Simulation summary

DFT (PBEsol) gives Li8HfO6 in R-3 (at a pressure of 9 GPa) a volume of 8 Å³/atom.
DFT (PBE) gives BaAgAs in P63/mmc (uniaxial strain ε = -1.5% along [0001]) a volume of 28 Å³/atom. Experimentally, unstrained BaAgAs (P63/mmc) has a volume of 27.32 Å³/atom (diffraction).
DFT (PBEsol) predicts that TiSiN2O in Cc has a volume of 14 Å³/atom.
PET-OMat-S+D3(BJ) (machine-learned potential) gives GaAlNP in P3m1 a volume of 15 Å³/atom.